r2SCAN gives monoclinic TeSe3O12 (P2) (shear strain of +4.5% between the [001] and [010] directions) a mean NN distance of 1.802 angstrom, a shortest Se–X distance (X in the first shell) of 1.765 angstrom and a longest Se–X distance (X = first-shell neighbor) of 1.892 angstrom.

r2SCAN gives tetragonal AuCu2La (P4/mmm) a lowest optical phonon frequency at Γ (imaginary shown as negative) of -93.06 cm⁻¹.

vdW-DF-cx gives tetragonal YLiTe2 (P4/mmm) a ΔHf of -1.30 eV/atom.

PBEsol gives cubic cadmium fluoride (under uniaxial strain of -0.75% in the [111] direction) (remark: doubtful: two programs disagree under PBEsol) a direction-averaged lattice contribution to the thermal conductivity at 300 K of 3.781 W/(m·K), a 300 K lattice thermal conductivity (LTC) transverse to the c axis of 3.762 W/(m·K), a κph ∥ c at 300 K of 3.819 W/(m·K) and a mean κ_lat of the monoisotopic crystal at T = 300 K of 3.789 W/(m·K). In experiments on unstrained CdF2 (Fm-3m), the thermal conductivity is 4.4 W/(m K) (300 K, steady-state longitudinal heat flow).

HSE06 gives Cu3N (Pm-3m) (+3% uniaxial strain along [111]) an atomic volume of 14.0 A^3/atom. Experimentally, unstrained Cu3N (Pm-3m) has a volume of 13.87 Å³/atom (diffraction).

MVS predicts that rhombohedral GaCdSbSe (R3m) has a me* of 0.16 m₀.

r2SCAN+D4 gives tetragonal ZnLa3 (P4/mmm) a DOS within ~0.2 eV of EF of 1.174 states/eV per atom and a ⟨vF⟩ of 3.586 10⁵ m/s.

HSE03 gives orthorhombic Cu2CdO3 (Pmmn) an atomic volume of 12.0 A^3/atom.